Calculated properties

Within AM05, the Ga4AlP5 (11-20) surface in R3m, No. 160 (7.7 Å thick film) (remark: doubtful: it includes the strain energy of another functional's geometry) is found to have a surface energy γ of 0.80 J m⁻².
Within SevenNet-l3i5 (machine-learned potential), BaSrTiO4 in I4mm, No. 107 (remark: without LO-TO splitting) is found to have an ω_max(Γ) of 529 cm^-1.
Within DFT-PBEsol, the CdSnSb2 (11-20) surface in R3m, No. 160 (7.1 Å thick film) is found to have a D(E) averaged from about 0.2 eV below to about 0.2 eV above EF of 0.550 states/eV per atom.
Within revPBE, the (100) surface of Pd2GeSi in Pmn21 (6.9 Å film) is found to have a D(E) averaged from about 0.2 eV below to about 0.2 eV above EF of 0.360 states/eV per atom.
The Zn_Al defect (site 2 of 2) in Sc2InAl2N5 in R3m, No. 160 (1-in-8 replacement) was studied in DFT (LDA), where its substitution energy equals 3.90 eV.
Within HSE06@PBE, cubic diamond (C) is found to have a computed largest spacing between adjacent energy levels near the Fermi level of 5.277 eV and a computed HOMO-LUMO gap of 5.277 eV. As measured, C (Fd-3m) has a band gap of 5.47 eV (diamond, undoped).
Within vdW-DF2, the (100) surface of Cu2Sb-type MnAlGe in P4/nmm (3.9 Å film) is found to have a D(E) averaged from about 0.2 eV below to about 0.2 eV above EF of 0.874 states/eV per atom, a spin polarization around the Fermi energy of -51.30 % and a maximum local spin moment of 3.471 μ_B.
A thin film exposing the (010) face of Ga2Se3 (~12 Å thick, outermost Se replaced by S) was studied in DFT-PBEsol, where its average distance from each atom to its closest neighbor equals 2.346 Å, its thickness between the outermost atoms equals 9.815 Å and its dNN between a substituted site and the rest of the film equals 2.209 Å.
Within DFT-PBEsol, Cu2SnBi in P-6m2, No. 187 is found to have an a of 4.234 Å, a length of lattice vector c of 5.062 Å, a D_calc of 9.607 g/cm³, an average distance from each atom to its closest neighbor of 2.609 Å and a shortest interatomic contact of 2.465 Å.
the Al2Ru (110) surface in Fm-3m, No. 225 (10.2 Å thick film) was studied in SCAN, where its WF equals 4.49 eV.
Within hybrid DFT (HSE06), the neutral Se_Pb defect (site 2 of 6) in Pb6SSe3Te2 in Pm, No. 6 (supercell of 24 atoms) is found to have a computed largest spacing between adjacent energy levels near the Fermi level of 0.798 eV and a computed HOMO-LUMO gap of 0.798 eV.
Within DFT-PBE, the (001) surface of MgSiO3 in C2/m (5.6 Å film) is found to have an average distance from each atom to its closest neighbor of 1.696 Å, a distance between the top and bottom atomic planes of the slab of 4.322 Å and a shortest interatomic contact of 1.590 Å.
A two-dimensional crystal of AlGa5Te5Se was studied in DFT (r2SCAN), where its EA equals 3.76 eV.
NbMo in Cmm2, No. 35 was studied in PET-MAD-S 1.6 (machine-learned potential), where its G_VRH equals 56.99 GPa, its polycrystalline Young's modulus (Hill) equals 151.4 GPa and its ν_VRH equals 0.328.
Sn3S5Se in P3m1, No. 156 was studied in HSE06@PBE, where its computed largest spacing between adjacent energy levels near the Fermi level equals 1.464 eV and its computed HOMO-LUMO gap equals 1.464 eV.
Within DFT (LDA), the TiIrSi2 (010) surface in P21/m, No. 11 (8.0 Å thick film) is found to have a D(E) averaged from about 0.2 eV below to about 0.2 eV above EF of 0.625 states/eV per atom.
the wurtzite MgSe (10-10) surface (11.0 Å thick film) was studied in HSE06@PBE, where its valence band maximum below the vacuum level equals 6.88 eV.
Bi2Sb2Se3TeS2 in Pm was studied in PET-MAD-S 1.6+D3(BJ) (machine-learned potential), where its cell volume per atom equals 28.0 Å^3/atom.
Within DFT-PBE, LiNbO3-type LiTaO3 is found to have a cell volume per atom of 10.8 Å^3/atom. As measured, it has a volume of 10.56 Å³/atom (diffraction).
The In_Si defect (next to 4 Co, 2 Pt and 2 Si) in CoPtSi2 in Pmc21, No. 26 (12.5% In doping) was studied in DFT-PBE, where its D(E) averaged from about 0.4 eV below to about 0.4 eV above EF equals 0.334 states/eV per atom.
Within DFT (LDA), the IrPt (10-10) surface in R-3m, No. 166 (4.0 Å thick film) is found to have a surface energy γ of 2.52 J m⁻².
Within DFT-PBEsol, RhAl3 in Pm-3m is found to have a D(E) averaged from about 0.2 eV below to about 0.2 eV above EF of 0.314 states/eV per atom.
Within DFT-PBEsol, the Sn_Sb defect in InAlPSb in R3m, No. 160 (1-in-7 replacement) is found to have an a of 4.174 Å, a length of lattice vector c of 21.32 Å, an average bond length at the dopant site (4 nearest neighbors) of 2.676 Å and a ΔV_atom/V_atom of -0.577 %.
Within BLYP, the SnGeO4 (010) surface in Cmmm, No. 65 (6.6 Å thick film) is found to have a valence band maximum below the vacuum level of 7.40 eV.